DFT results

Within r2SCAN, K2Mn(SO4)2·2H2O (P-1, triclinic) is found to have a cohesive energy (E_c) of 4.18 eV atom⁻¹.

Ni3S2 (R32) was studied in r²SCANh, where its formation energy equals -0.43 eV atom⁻¹. In experiments on it, the formation enthalpy is -216 kJ/mol (298.15 K, high-temperature oxide-melt solution calorimetry).